Calculated properties

At the HSE06 level, rhombohedral Ra2SrMoO6 (space group R-3, #148) shows a calculated least direct gap of 3.53 eV.

According to HSE06, K2PdBrF3 (space group Pmc21) has a calculated least direct gap of 2.54 eV.

At the HSE06 level, hexagonal RbScO2 (space group P63/mmc, #194) shows a calculated least direct gap of 5.55 eV and a density of 4.61 g/cm³.

In the lab, NiS2 (vaesite, Pa-3) shows a density of 4.435 g/cm³ (298 K, X-ray cell volume). According to HSE06+D3, NiS2 (space group Pnnm) has a calculated least direct gap of 2.02 eV and a density of 4.42 g/cm³.

According to HSE06, tetragonal ordered Ba0.2Sr0.8O (space group I4/mmm, #139) has a calculated least direct gap of 3.65 eV.

According to HSE06, LiAlC (space group F-43m) has a calculated least direct gap of 4.42 eV, a density of 2.63 g/cm³ and an energy above competing phases of -19 meV/atom.

At the r2SCAN+D4 level, monoclinic (SCl2)(POCl3) (space group C2/m, #12) shows a calculated least direct gap of 2.57 eV.

Measurements on ZnIn2Se4 (I-42m) find a band gap of 1.82 eV (film, 293 K, optical absorption). According to HSE06, defect stannite ZnIn2Se4 (space group I-42m, #121) has a calculated least direct gap of 1.81 eV.

According to HSE06, cubic RaTe (space group Fm-3m, #225) has a calculated least direct gap of 2.85 eV.

At the HSE06 level, rhombohedral Tl2Hf(BO3)2 (space group R-3m, #166) shows a calculated least direct gap of 4.54 eV, a density of 6.88 g/cm³ and an energy above competing phases of 3 meV/atom.

At the r2SCAN level, rhombohedral Mg3TeO6 (space group R-3, #148) shows a calculated least direct gap of 4.25 eV.

At the HSE06 level, monoclinic BaAs2O6 (space group C2/c, #15) shows a calculated least direct gap of 5.00 eV.

At the HSE06 level, orthorhombic Lu2TeO6 (space group Pnnm, #58) shows a calculated least direct gap of 5.24 eV, a density of 7.33 g/cm³ and an energy above competing phases of 41 meV/atom.

At the HSE06 level, rhombohedral Cs3Sc2Br9 (space group R-3m, #166) shows a calculated least direct gap of 4.15 eV.

At the r2SCAN+rVV10 level, cubic Cs2LaReO6 (space group Fm-3m, #225) shows a calculated least direct gap of 2.09 eV.

According to HSE06, monoclinic Ba(BF4)2 (space group C2/m, #12) has a calculated least direct gap of 10.45 eV, a density of 3.58 g/cm³ and an energy above competing phases of -160 meV/atom.

When ZnSc2S4 (Fd-3m) is measured, the optical gap is 2.1 eV (at 300 K, by optical measurement). According to HSE06, ZnSc2S4 thiospinel has a calculated least direct gap of 1.59 eV, a density of 3.25 g/cm³ and an energy above competing phases of 0 meV/atom.

According to r2SCAN+U, orthorhombic KFeSi2O6 (space group Fdd2, #43) has a calculated least direct gap of 3.70 eV.

At the HSE06 level, orthorhombic Be3(SO4)2Cl2 (space group C2221, #20) shows a calculated least direct gap of 7.82 eV, a density of 1.74 g/cm³ and an energy above competing phases of 9 meV/atom.

According to HSE06, monoclinic NaLaHf2S6 (space group C2/m, #12) has a calculated least direct gap of 2.98 eV.

According to HSE06, rhombohedral MnCl3 (space group R-3c, #167) has a calculated least direct gap of 0.37 eV.

At the r2SCAN level, tetragonal ZrF4 (space group I4/mmm, #139) shows a calculated least direct gap of 5.40 eV.

At the r2SCAN+rVV10 level, ScCr3S6 (space group R-3) shows a calculated least direct gap of 1.27 eV.

According to r2SCAN+U, tetragonal FePaO4 (space group I41md, #109) has a calculated least direct gap of 2.59 eV.

At the r2SCAN level, cubic La2AlCrO6 (space group Fm-3m, #225) shows a calculated least direct gap of 2.66 eV.

According to HSE06, monoclinic K2MoO4 (space group C2/m, #12) has a calculated least direct gap of 6.03 eV.

At the r2SCAN+rVV10 level, triclinic BaBe2V2O8 (space group P-1, #2) shows a calculated least direct gap of 3.09 eV.

At the r2SCAN level, triclinic BAsO3 (space group P1, #1) shows a calculated least direct gap of 4.96 eV.

According to HSE06, trigonal MnFeSe2 (space group P-3m1, #164) has a calculated least direct gap of 2.12 eV.

According to HSE06, Al(OH)F2 (space group Cmm2) has a calculated least direct gap of 7.05 eV.

At the r2SCAN level, triclinic CsTl4F5 (space group P-1, #2) shows a calculated least direct gap of 3.53 eV.

According to r2SCAN, trigonal LiCaYF6 (space group P3, #143) has a calculated least direct gap of 9.02 eV.